Simulation summary

compound	symmetry	system	method	remark	result	experiment
InAl5N6	#156	-	HSE06+D3(BJ)	-	calculated widest gap near the Fermi level 2.629 eV; calculated gap between filled and empty levels 2.629 eV	-
MnHgC4N4S4	#1	neutral C_N, supercell of 28 atoms	HSE06	-	calculated widest gap near the Fermi level 1.917 eV; calculated gap between filled and empty levels 1.917 eV; net spin moment of the cell 9 μB; largest spin moment on one atom 4.478 μB	-
Ba6Ni5O15	#155	As_Ni (site 2 of 3), 1 out of 5	HSE06	doubtful	calculated widest gap near the Fermi level 1.718 eV	-
Ba4Ta2O9	#176	Hf_Ta, 1 out of 4	DD-RSH-CAM	-	calculated widest gap near the Fermi level 4.181 eV; net spin moment of the cell 1 μB; largest spin moment on one atom 0.777 μB	-
rock-salt ZnO	Fm-3m	-	r²SCAN+SOC	-	calculated widest gap near the Fermi level 1.556 eV; calculated gap between filled and empty levels 1.556 eV	ZnO (phase not stated): band gap 3.37 eV (intrinsic ZnO)
CsRbSn2O3	R-3m	P substituting for O, 1 in 12	r2SCAN	-	calculated widest gap near the Fermi level 0.995 eV; calculated gap between filled and empty levels 0.000 eV	-
ZnBF5	#15	-	revPBE0	-	calculated widest gap near the Fermi level 8.690 eV; calculated gap between filled and empty levels 8.690 eV	-
delafossite AgAlO2	#166	-	PBEsol	-	calculated widest gap near the Fermi level 1.488 eV; calculated gap between filled and empty levels 1.488 eV	band gap 3.2 eV (3-layer polytype, powder, diffuse reflectance)
BaGaTaO5	C2/c	Cd substituting for Ga, 1 in 4	r²SCAN0	-	calculated widest gap near the Fermi level 3.790 eV; calculated gap between filled and empty levels 1.183 eV; net spin moment of the cell 1 μB; largest spin moment on one atom 0.410 μB	-
Ba2LaRuO6	#148	Cl_O, 1 out of 18	HSE06	not the ground state; doubtful	calculated widest gap near the Fermi level 0.516 eV	-
Bi4Si3O12	#220	Be_Si, 1 out of 6	HSE06	-	calculated widest gap near the Fermi level 4.579 eV; calculated gap between filled and empty levels 0.092 eV; net spin moment of the cell 2 μB; largest spin moment on one atom 0.153 μB	undoped Bi4Si3O12 (I-43d): optical gap 4.35 eV (single crystal, transmission cut-off wavelength)
Sr3AsClBr2	#123	-	HSE06	-	calculated widest gap near the Fermi level 2.311 eV; calculated gap between filled and empty levels 2.311 eV	-
SrZnC2O6	#148	-	DD-r²SCANH	-	calculated widest gap near the Fermi level 8.360 eV; calculated gap between filled and empty levels 8.360 eV	-
PdSnS	#29	neutral S_Pd, supercell of 24 atoms	HSE06	-	calculated widest gap near the Fermi level 0.429 eV; calculated gap between filled and empty levels 0.429 eV	-
Al6PAs5	#8	Ga_Al (site 3 of 4), 1 out of 18	HSE06@PBE	-	calculated widest gap near the Fermi level 2.217 eV; calculated gap between filled and empty levels 2.217 eV	-
CsClF2	#166	-	DSH	-	calculated widest gap near the Fermi level 9.428 eV; calculated gap between filled and empty levels 9.428 eV	-